hexagonal O₂Si (P6₄22) by PBE -> atomic volume 14 Å3/atom; vs measured: volume 13.23 Å³/atom (diffraction)